DFT results

Calculations on a neutral C monovacancy (VC) in HfTi₂C₃ (#71) with DFT-r2SCAN yield a net moment change per monovacancy (ΔM_vac) of 0.00 μB.
With HSE06 with spin-orbit coupling, we obtain for BaBiBS₄ (#12) a calculated electronic band gap of 2.31 eV. When it is measured, the band gap is 2.34 eV (experimental value quoted from Geng et al.).
With r²SCAN+U, we obtain for Mg₂MnF₆ (#162) (remark: the magnetic order is undecided) a largest atomic magnetic moment of 4.32 μB, a magnetic polarization J of 0.00 T and an energy of the lowest non-ferromagnetic order relative to the ferromagnetic state of 0.0 meV per magnetic atom.
Calculations on As₂Te₃ (#14) with r²SCAN+rVV10 yield a volume of 30.8 Å³/atom. In experiments on As2Te3 (C2/m), the volume is 28.47 Å³/atom (diffraction).
With DFT-r2SCAN, we obtain for Zn₁₈TaW₁₇N₃₆(0001) surface (#187) a γ_surf of 1.89 J/m^2.
Calculations on Sc₂GaAl (#225) with DFT-PBEsol yield a theoretical density of 4.20 g/cm3, a decomposition energy ΔEd (compound minus competing phases) of 26 meV atom⁻¹ and a DOS at the Fermi level of 0.41 per eV per atom.
Calculations on ThPb(112) surface (#141) with DFT-r2SCAN yield a γ_surf of 0.80 J/m^2.
Calculations on In₁₁Sb₃O₂₄(121̄) surface (#1) with DFT-r2SCAN yield a γ_surf of 1.17 J/m^2.
Calculations on NaAgF₄ (#140) with r²SCAN+rVV10 yield a B0 of 48 GPa.
With DFT-r2SCAN, we obtain for SnGeO₄ (#65) a particle elongation (Gibbs–Wulff construction) of 1.165, an equilibrium morphology flatness of 1.03, an area fraction of the dominant facet family in the Wulff shape of 19 %, a Wulff-averaged surface energy of 1.42 J/m^2, a 5 nm particle formation energy of -1.675 eV atom⁻¹ and an ECS sphericity of 0.96.
With DFT-r2SCAN, we obtain for BaSb₂B₂O₇ (#155) a theoretical density of 5.15 g/cm3, a decomposition energy ΔEd (compound minus competing phases) of 12 meV atom⁻¹ and a cohesive energy Ec of 5.52 eV atom⁻¹.
Calculations on hexagonal elpasolite Cs₂NaCrF₆ with r²SCAN+U yield a formation enthalpy of -3.14 eV atom⁻¹.
Calculations on MoSi2-type Zr2Pd (I4/mmm) with DFT-r2SCAN yield a volume of 20.0 Å³/atom. In experiments on Zr2Pd (I4/mmm), the volume is 19.87 Å³/atom (diffraction).
With r²SCAN+rVV10, we obtain for Ag₃GeTe₄(102) surface (#121) a γ_surf of 0.33 J/m^2.
With DFT-r2SCAN, we obtain for Ni₅Pt₆Ge (#71) a formation enthalpy of -0.17 eV atom⁻¹.
Calculations on Ta₅H₃ (#1) with DFT-r2SCAN yield a B0 of 213 GPa.